Calculated properties

Q: What does SOGGA give for the neutral point defect v_{Al} (next to 1 Ag, 6 Al and 4 Ni) in Ag1 Al6 Cu1 Ni2 (P3m1) (40-atom host supercell, chemical potentials taken from the elemental phases)?
A: The formation energy E_f is 2.26 eV.

Q: What does DFT-PBEsol give for the neutral point defect v_{K} (9-fold site) in As1 K1 (P2₁2₁2₁) (32-atom supercell, K-rich conditions)?
A: The formation energy E_f is 1.57 eV.

Task: estimate the DFT-r2SCAN result for the (1 1 0) Ba2 Mn1 O6 Po1 surface (Fm3̄m) (d_slab = 5.8 Å) (remark: not the ground state).
Answer: highest spin magnetic moment among all atomic sites 2.393 μ_B

Task: estimate the SevenNet-0 (machine-learned potential) result for the point defect Au_{Pd} (next to 7 Mg, 6 Pd and 1 Sn) in Mg5 Pd6 Sn1 (P2/m) (on 1 of 12 sublattice sites) (remark: doubtful).
Answer: substitution energy 0.41 eV

Task: estimate the DFT-HSE06 result for a (001) film of Ge1 Hf1 Nb2 (roughly 8 angstroms thick, using the ordered phase's crystallographic axes, outermost niobium atoms replaced by zirconium).
Answer: calculated electronic band gap 0.00 eV

Q: What does DFT-HSE06 give for the point defect Cd_{In} in Al3 As3 In1 P1 (R3m) (on 1 of 4 sublattice sites)?
A: The calculated widest gap in the density of states around E_F is 1.832 eV and the calculated electronic gap between occupied and empty levels is 0.000 eV.

Task: estimate the optB88-vdW result for C substituting for S in CdI2-type SiS2 (P-3m1) (1 in 48) (remark: doubtful: it includes the strain energy of another functional's geometry).
Answer: substitution energy 4.22 eV

Q: What does DFT-PBEsol give for Ba6 Pd2 Zn1 (P3̄1m)?
A: The E_form is -0.27 eV per atom.

Task: estimate the DFT-HSE06 result for the (100) surface of CaAu4Cd2 (I4/mmm) (10.6 Å film) (remark: doubtful: it includes the strain energy of another functional's geometry).
Answer: surface energy per unit area 0.98 J m⁻²

Task: estimate the DFT-HSE06 result for Ga1 P1 Si2 (I4̄2d).
Answer: calculated electronic band gap 1.26 eV

Task: estimate the PBEsol+DMFT result for Ni4 P2 Ta1 (P4₂/mnm).
Answer: calculated electronic band gap 0.00 eV

Task: estimate the r²SCAN+SOC result for Mo1 Nb1 Ta6 (Cmmm).
Answer: mean density of states in a window of roughly ±0.4 eV centred on E_F 1.214 states/eV per atom

Task: estimate the r²SCAN+rVV10+SOC result for Cu substituting for Pd in Mg4Pd3 (R-3) (1 in 12) (remark: doubtful).
Answer: mean density of states in a window of roughly ±0.4 eV centred on E_F 0.358 states/eV per atom

Task: estimate the DFT-HSE06 result for the (110) surface of La5As4S (I4/mmm) (6.1 Å film).
Answer: work function φ 2.64 eV

Task: estimate the DFT (LDA) result for the (0 1 0) N2 O1 Zr2 surface (C2/m) (d_slab = 8.5 Å).
Answer: ionisation energy 4.99 eV

Q: What does DFT-PBEsol give for the neutral point defect Sb_{S} (3-fold site) in a sheet of antimony sulfide (30-atom supercell, Sb-rich conditions)?
A: The formation energy E_f is 1.30 eV.

Task: estimate the DFT-r2SCAN result for the point defect Be_{Cr} in A15 Cr₃Rh (Pm3̄n) (on 1 of 24 sublattice sites) (remark: doubtful: the cells may differ in a second way, such as a distortion that only some of them made, so their differences needn't come from the stated change).
Answer: substitution energy -5.33 eV

Q: What does DFT-HSE06 give for the (001) surface of Hf3Ti2N5 (I4/mmm) (11.0 Å film)?
A: The calculated electronic band gap is 0.00 eV.

Task: estimate the DFT-HSE06 result for the (1 0 0) Cr1 Ta4 surface (I4/m) (d_slab = 7.2 Å).
Answer: work function φ 4.05 eV

Q: What does DFT-r2SCAN give for the neutral point defect v_{P} (next to 4 Al) in Al2 Ga1 P3 (P6₃mc) (36-atom supercell)?
A: The M_tot per cell is 1 μ_B and the highest spin magnetic moment among all atomic sites is 0.076 μ_B.

Task: estimate the PBEsol+DMFT result for Al7 Ni4 Pt3 (P4/mmm).
Answer: maximum long-time d-shell magnetic moment in the paramagnetic phase 0.040 μ_B and maximum short-time (τ = 0) d-shell moment 0.924 μ_B

Q: What does DFT-PBEsol give for the neutral point defect Inᵢ in Ag1 Au1 In3 Pt1 Y3 (P3) (27-atom host supercell, chemical potentials taken from the elemental phases)?
A: The formation energy E_f is 2.44 eV.

Q: What does DFT-r2SCAN give for the (0 1 0) Fe3 Ni1 Pt2 surface (C2/m) (d_slab = 7.9 Å)?
A: The average nearest-neighbor distance ⟨d_NN⟩ is 2.482 angstrom, the slab thickness d between the centres of the outermost atoms is 6.616 angstrom and the shortest nearest-neighbor distance is 2.411 angstrom.

Task: estimate the DFT-PBEsol result for the neutral point defect Mn_{Br} in Br6 K4 Mn1 (R3̄c) (44-atom host supercell, chemical potentials taken from the elemental phases).
Answer: formation energy E_f 6.79 eV

Q: What does WC give for ScCo2Sn (P4/mmm)?
A: The mean density of states in a window of roughly ±0.4 eV centred on E_F is 0.584 states/eV per atom, the spin polarization ratio near the Fermi energy is 8.46 % and the highest spin magnetic moment among all atomic sites is 0.595 μ_B.
When ScCo2Sn (Fm-3m) is measured, the ordered moment is 0.55 μB (for Co, magnetization at 5 K).

Q: What does HISS give for the (0 1 0) Al1 In2 N1 P2 surface (Imm2) (d_slab = 3.9 Å)?
A: The E_vac − E_CBM is 3.48 eV.

Q: What does HLE16 give for Fe substituting for Ge (site 1 of 2) in GeS2 (Fdd2) (1 in 12)?
A: The M_tot per cell is 3.984 μ_B and the highest spin magnetic moment among all atomic sites is 3.564 μ_B.

Task: estimate the r²SCAN+D3(BJ) result for the (010) surface of CuGeO3 (P21/c) (6.8 Å film).
Answer: highest spin magnetic moment among all atomic sites 0.652 μ_B

Q: What does PET-OMat-S (machine-learned potential) give for a neutral S vacancy (site 6 of 8) in ZrNb2MoS8 (P3m1) (36-atom cell, from the pure elements) (remark: doubtful: it includes the strain energy of another functional's geometry)?
A: The formation energy E_f is 2.88 eV.

Task: estimate the DFT-PBEsol result for ScAgSnS4 (Imma).
Answer: a-axis length 7.472 angstrom, lattice parameter b 7.586 angstrom, c 10.68 angstrom, crystallographic density D_x 4.384 g/cc, average nearest-neighbor distance ⟨d_NN⟩ 2.490 angstrom and mean separation ⟨d⟩ between silver and its 4 closest neighbors 2.466 angstrom

Q: What does DFT (LDA) give for ThNiSi (I41md)?
A: The mean density of states in a window of roughly ±0.2 eV centred on E_F is 0.917 states/eV per atom.

Task: estimate the DFT-r2SCAN result for the point defect Ni_{Pd} in Ge2 Pd1 Y1 (C2/m) (on 1 of 8 sublattice sites) (remark: doubtful: the cells may differ in a second way, such as a distortion that only some of them made, so their differences needn't come from the stated change).
Answer: a-axis length 16.84 angstrom, lattice parameter b 8.697 angstrom, c 4.307 angstrom and relative variation of the volume per atom -1.290 %